SevenNet-0+D3(BJ) (machine-learned potential) gives Sr3NbN3 [Cmcm, No. 63] an energy of formation of -0.97 eV per atom. vdW-DF2 predicts that Yb4Bi2O [I4/mmm, No. 139] has an energy of formation of -1.67 eV per atom. PET-MAD-S 1.6 (machine-learned potential) gives wurtzite InSb an energy of formation of -0.23 eV per atom. Experimentally, InSb (F-43m) has a formation enthalpy of -30.5 kJ/mol, or -0.158 eV/atom. GGA-PBEsol predicts that Si3C2Ge [C222, No. 21] has an energy of formation of 0.22 eV per atom. vdW-DF2 gives Hf3Fe4In [R-3m] an energy of formation of -0.20 eV per atom. SevenNet-l3i5 (machine-learned potential) gives TaZnAl2 [I-4m2, No. 119] an energy of formation of -0.23 eV per atom. r²SCAN gives Co2Si3 [P-3m1, No. 164] an energy of formation of -0.39 eV per atom. r²SCAN gives GdYIn2Al4 [P4/mmm, No. 123] an energy of formation of -0.42 eV per atom. GGA-PBEsol predicts that CsGaSe3 [Cc, No. 9] has an energy of formation of -0.77 eV per atom. SCAN+rVV10 predicts that PdIn [P6/mmm, No. 191] has an energy of formation of -0.54 eV per atom. In the lab, PdIn (Pm-3m) shows a formation enthalpy of -122.8 kJ/mol (powder, 320 K, liquid-tin solution calorimetry). PET-OMat-S (machine-learned potential) gives WPd3 [Pm-3m] an energy of formation of 0.13 eV per atom. OFR2 gives YLuIn2Al4 [P4/mmm] an energy of formation of -0.41 eV per atom. BLYP gives K2SiH6 [Fm-3m, No. 225] an energy of formation of -0.18 eV per atom. LDA predicts that CrMnPd6 [P4/mmm, No. 123] (remark: doubtful: it includes the strain energy of another functional's geometry) has an energy of formation of -0.04 eV per atom. HSE06 predicts that Ba2Au4Zn3Ga [P-4m2] (remark: doubtful: it includes the strain energy of another functional's geometry) has an energy of formation of -0.51 eV per atom. MACE-MPA-0 (machine-learned potential) gives Ti7Rh6 [R-3m] an energy of formation of -0.58 eV per atom.